Computed values

compound	symmetry	lab value	theory	single-crystal elastic constant C33 [GPa]	single-crystal elastic constant C44 [GPa]	single-crystal elastic constant C66 [GPa]
szomolnokite (FeSO4·H2O)	C2/c	-	DFT-PBE	62.4	22.4	29.4
Ca(OH)2	P-3m1	C33 32.6 GPa (portlandite), C44 12 GPa (portlandite, single crystal, Brillouin spectroscopy), C66 36.3 GPa (single crystal, Brillouin scattering)	DFT (r2SCAN)	45.4	12.5	37.2
Os	P63/mmc	C33 819.9 GPa (single crystal, 300 K), C44 259.2 GPa (single crystal, 300 K), C66 268 GPa (single crystal)	HSE06+D3	1030	325	318
delta-MoN	P6_3mc, No. 186	-	optB88-vdW	719	249	167
Zr3Al	Pm-3m, No. 221	-	hybrid DFT (HSE06)	162	80.3	80.3
Mg2Pb	Fm-3m	C44 30.9 GPa	SCAN	76.1	32.4	32.4
half-Heusler HfNiSn	F-43m	-	vdW-DF-cx	263	77.9	77.9
NASICON-type RbTi2(PO4)3	-	-	rev-vdW-DF2	224	80.7	48.6
SrGeO3	Pm-3m	-	RPBE	248	130	130
rutile FeF2	-	C33 173.2 GPa (298 K)	hybrid DFT (HSE06)	168	35.0	78.7
Ti2InC	P63/mmc	-	optB86b-vdW	256	90.3	112
Sr(NO3)2	Pa-3, No. 205	C44 15.9 GPa (cubic, single crystal, 293 K)	hybrid DFT (HSE06)	40.7	14.8	14.8